DFT results

As₂Te₃, atomically thin sheet, in-plane ε_xx = ε_yy = -0.8% | PBE0@PBE | calculated band gap: 1.58 eV
GeO₈Sn₃ (Pmmm, #47) | PBE | hole mass (harmonic mean over directions): 1.610 m_e
AlGaPSb (P3m1, #156) | GW (G0W0@PBE) | calculated smallest direct gap: 0.762 eV
BiClNb (P3m1, #156) | vdW-DF2 | energy of formation: -0.43 eV/atom
Mn₂PSbSe₆ (R3, #146), (0001) plane strained biaxially by -2.4% | rVV10 | density of states within about 0.2 eV of the Fermi level: 0.395 states/eV per atom | spin polarisation near the Fermi level: 62.20 % | largest spin moment on one atom: 3.643 μB | energy relative to the unstrained cell: 6.017 meV/atom | mean in-plane stress, positive in tension: -1.328 GPa
LiNbS₃ (R3c, #161), +1.5% biaxial strain in (0001), no Poisson relaxation | PBE (remark: doubtful: the result may have an error that comes from the set-up or the analysis) | mean electron mass: 0.70 m_e
AlPS₄ (I222, #23), (001) plane strained biaxially by +1.6% | LDA | lowest optical phonon at the zone centre (negative if imaginary): 71.96 cm⁻¹
AsGa₇P₆ (Cm, #8) | PBE | hole mass (harmonic mean over directions): 0.201 m_e
2H-AsGa, +3% biaxial strain in (0001), no Poisson relaxation | PBEsol+D3 | lowest optical phonon at the zone centre (negative if imaginary): 53.21 cm⁻¹
Mg₃O₇Zn₄ (R3m, #160) | rigid-ion Morse (force field) | bulk modulus: 138 GPa
CdHgS₃Zn (P3m1, #156) | PBE | elastic Debye temperature: 219.6 K
WO3 (Pm-3m) | PBE | elastic Debye temperature: 590.4 K; vs measured: WO3 (phase not stated): Debye temperature 380 K (1 to 55 K, calorimetric, heat capacity)
GaIn7N8 (Pmm2) | PBE | calculated band gap: 0.00 eV
Mo2S3Se (P3m1) | GW (G0W0@LDA) (remark: doubtful) | calculated band gap: 1.22 eV; vs measured: Mo2S3Se (alloy, P63/mmc): optical gap 1.79 eV (1 layer, photoluminescence)
BaO₆SrTi₂ (P4/mmm, #123), P4/mmm-type order, 33% pairs of dissimilar atoms | PET-OMat-S+D3(BJ) (machine-learned potential) | energy relative to the Fm-3m order: -6.842 meV/atom
anatase O₂Ti, +2% uniaxial deformation along [110] | PBEsol | energy relative to the unstrained cell: 2.360 meV/atom | uniaxial stress, positive in tension: 3.465 GPa